First-principles data

crystal, space group, case, method, volume [Å³ per atom], experiment
C15 Al2Ca, Fd-3m, at 1.5 GPa, PET-MAD-S 1.6 (machine-learned potential), 20.8, Al2Ca (Fd-3m) at ambient pressure: volume 21.49 Å³/atom (diffraction)